Q: What does r²SCAN give for NaB2P2 in #25?
A: The average volume per atom is 17.0 Å3/atom.

Task: estimate the r²SCAN result for IrLaSbO in #129.
Answer: average volume per atom 20.1 Å3/atom

Q: What does r²SCAN+rVV10 give for Bi2TlCsS4 in #10?
A: The average volume per atom is 28.5 Å3/atom.

Q: What does vdW-DF-cx give for As2TeSe2 in #166?
A: The average volume per atom is 23.9 Å3/atom.

Q: What does r²SCAN give for TcRe4 in #194?
A: The average volume per atom is 14.6 Å3/atom.

Q: What does r²SCAN give for GaSm3N in #221?
A: The average volume per atom is 23.2 Å3/atom.

Task: estimate the r²SCAN+rVV10 result for ScAgTl2F6 in #225.
Answer: average volume per atom 16.7 Å3/atom

Task: estimate the r²SCAN result for Li2Be2SiTe5 in C2.
Answer: average volume per atom 26.4 Å3/atom

Task: estimate the r²SCAN result for AgCaAs in #62.
Answer: average volume per atom 21.5 Å3/atom
When AgCaAs (P-62m) is measured, the volume is 21.32 Å³/atom (diffraction).

Task: estimate the r²SCAN result for CsSbF6 in #148.
Answer: average volume per atom 18.1 Å3/atom
Experimentally, it has a volume of 18.62 Å³/atom (diffraction).

Task: estimate the r²SCAN result for Mo2PbBaO8 in #82.
Answer: average volume per atom 15.8 Å3/atom

Task: estimate the r²SCAN result for ThHg3 in Fm-3m.
Answer: average volume per atom 24.6 Å3/atom
As measured, ThHg3 (P63/mmc) has a volume of 23.94 Å³/atom (diffraction).

Task: estimate the r²SCAN result for Ba3GeS4 in R3m.
Answer: average volume per atom 31.5 Å3/atom

Q: What does r²SCAN give for Ta2TlSe4 in #44?
A: The average volume per atom is 25.5 Å3/atom.

Task: estimate the PBEsol result for Ag2Pd4P in #123.
Answer: average volume per atom 15.2 Å3/atom

Task: estimate the r²SCAN+rVV10 result for PbClF in #189.
Answer: average volume per atom 19.5 Å3/atom
When PbClF (P4/nmm) is measured, the volume is 20.32 Å³/atom (diffraction).

Q: What does r²SCAN give for GaHf2SbPo2 in #115?
A: The average volume per atom is 26.6 Å3/atom.

Q: What does r²SCAN give for AlAu in #198?
A: The average volume per atom is 16.5 Å3/atom.

Task: estimate the r²SCAN+rVV10 result for HfLaN2 in #166.
Answer: average volume per atom 14.2 Å3/atom

Task: estimate the r²SCAN+D4 result for WS2 in #187.
Answer: average volume per atom 19.9 Å3/atom
As measured, WS2 (R3m) has a volume of 17.74 Å³/atom (diffraction).

Task: estimate the r²SCAN+rVV10 result for Li4Ga3Si3O12Cl in P-43n.
Answer: average volume per atom 13.1 Å3/atom

Task: estimate the r²SCAN+rVV10 result for LuNaKF5 in #2.
Answer: average volume per atom 14.6 Å3/atom

Q: What does r²SCAN+rVV10 give for Th2AsON in P3m1?
A: The average volume per atom is 19.8 Å3/atom.

Q: What does r²SCAN give for V2RaN4 in #139?
A: The average volume per atom is 14.8 Å3/atom.

Task: estimate the r²SCAN result for PdMg7Ca in #149.
Answer: average volume per atom 22.1 Å3/atom

Q: What does r²SCAN give for La3Ga5SiO14 in P3?
A: The average volume per atom is 12.8 Å3/atom.

Task: estimate the r²SCAN result for Mg2CaCl6 in #162.
Answer: average volume per atom 23.6 Å3/atom

Q: What does r²SCAN give for Cd2Hg2LaCs in #187?
A: The average volume per atom is 34.0 Å3/atom.

Task: estimate the r²SCAN result for shandite-type In2Co3S2.
Answer: average volume per atom 15.9 Å3/atom
Experimentally, it has a volume of 15.93 Å³/atom (diffraction).

Q: What does PBEsol give for Au2Sr in #191?
A: The average volume per atom is 24.6 Å3/atom.
In experiments on Au2Sr (Imma), the volume is 24.15 Å³/atom (diffraction).

Q: What does r²SCAN give for YCa2H2F5 in #44?
A: The average volume per atom is 11.9 Å3/atom.

Q: What does r²SCAN give for Th3CuPO5 in #156?
A: The average volume per atom is 15.9 Å3/atom.